DFT results

SrCu2O2 [I41/amd], -0.8% biaxial strain in the (001) plane by rigid-ion Morse (force field) (remark: doubtful: it relaxed to a cell whose proportions differ from the given one's by over 8%) => volume 13.5 Å³ per atom
4H-carborundum [P6_3mc, #186], initial space group P63mc by GFN1-xTB (tight binding) => volume 11.3 Å³ per atom [observed: SiC (R3m): volume 10.36 Å³/atom (diffraction)]
Ba3HfTi2O9 [P4mm] by MACE-MPA-0 (machine-learned potential) => volume 13.8 Å³ per atom
Sn2VS3Se3 [P3m1, #156], -1% (0001) biaxial strain by PBE+D3(BJ) => volume 21.8 Å³ per atom
Ta2Nb2Si3Ge [Pm], +0.75% biaxial strain in the (001) plane by PBEsol => volume 16.0 Å³ per atom
O3-ScNaO2 [R-3m, #166], +1.5% (0001) biaxial strain by PBE => volume 12.3 Å³ per atom [observed: unstrained ScNaO2 (R-3m): volume 11.77 Å³/atom (diffraction)]
GaBNAs [P3m1], at 1.5 GPa by LDA => volume 13.2 Å³ per atom
In2Ag [I4/mmm, #139], at 1 GPa by SevenNet-0 (machine-learned potential) => volume 22.7 Å³ per atom [observed: In2Ag (I4/mcm) at ambient pressure: volume 22.17 Å³/atom (diffraction)]
anti-Ruddlesden-Popper Ca4Sb2O, -1% (001) biaxial strain by PET-OMat-S (machine-learned potential) => volume 25.6 Å³ per atom [observed: unstrained Ca4Sb2O (I4/mmm): volume 25.53 Å³/atom (diffraction)]
Ba2TiSbS6 [P-3m1] by PET-OMAD-S (machine-learned potential) => volume 23.9 Å³ per atom
ZnNaAs [P4/nmm, #129], +0.75% (001) biaxial strain by LDA => volume 19.1 Å³ per atom
Ta3Ru2 [P4/mmm], -0.5% biaxial strain in the (100) plane by PBEsol => volume 15.9 Å³ per atom
zinc aluminate spinel by r2SCAN+D3(BJ) => volume 9.3 Å³ per atom [observed: volume 9.44 Å³/atom (diffraction)]
La2CdP2Te [P-6m2, #187] by PBE => volume 34.8 Å³ per atom
HfMnHgF7 [Cmcm, #63] by PBE+U => volume 15.2 Å³ per atom
wurtzite indium mononitride by MS2 => volume 15.5 Å³ per atom [observed: volume 15.39 Å³/atom (diffraction)]
LiPd2FeO4 [C2/m], +2% biaxial strain in the (010) plane by PBEsol => volume 10.4 Å³ per atom
In2Zn3S6 [P3m1, #156], +2.4% (0001) biaxial strain by PBE+D3(BJ) => volume 21.9 Å³ per atom [observed: unstrained In2Zn3S6 (P3m1): volume 22.29 Å³/atom (diffraction)]
rock-salt GeSe [Fm-3m] by PBEsol => volume 21.5 Å³ per atom [observed: GeSe (Pnma): volume 22.91 Å³/atom (diffraction)]
In2GaN3 [P3m1, #156] by PBEsol => volume 14.1 Å³ per atom
AlInGa6N8 [P-42m, #111], +1% (001) biaxial strain by PBE+D4 => volume 12.0 Å³ per atom
Al2LuLaO6 [I-42m, #121] by PBE => volume 10.7 Å³ per atom
ZnSiN2 [P3m1] by vdW-DF-cx => volume 10.6 Å³ per atom
Nb2Hf2CN3 [Pm, #6] by r2SCAN => volume 11.4 Å³ per atom
Zn3S2Se [P3m1], at 6 GPa by PW91 => volume 19.6 Å³ per atom
TiPbS3 [R3m, #160] by LDA => volume 20.4 Å³ per atom
Si4C3Ge [Cm], -2% uniaxial strain along [001] by PET-OMAD-S (machine-learned potential) => volume 12.3 Å³ per atom
NiPd2PtGe4 [Pm, #6], -1.5% (001) biaxial strain by PBE => volume 15.8 Å³ per atom
zinc-blende aluminium nitride, -1.6% (110) biaxial strain by MEAM (force field) => volume 10.3 Å³ per atom [observed: unstrained AlN (P63mc): volume 10.43 Å³/atom (diffraction)]
Li6CS [P-6m2, #187] by SevenNet-l3i5 (machine-learned potential) => volume 12.8 Å³ per atom
TiO2(B) [C2/m], +0.8% biaxial strain in the (001) plane by Buckingham (force field) => volume 12.1 Å³ per atom [observed: unstrained TiO2 (P42/mnm): volume 10.38 Å³/atom (diffraction)]
AlGa2Sb3 [P3m1] by r2SCAN => volume 29.1 Å³ per atom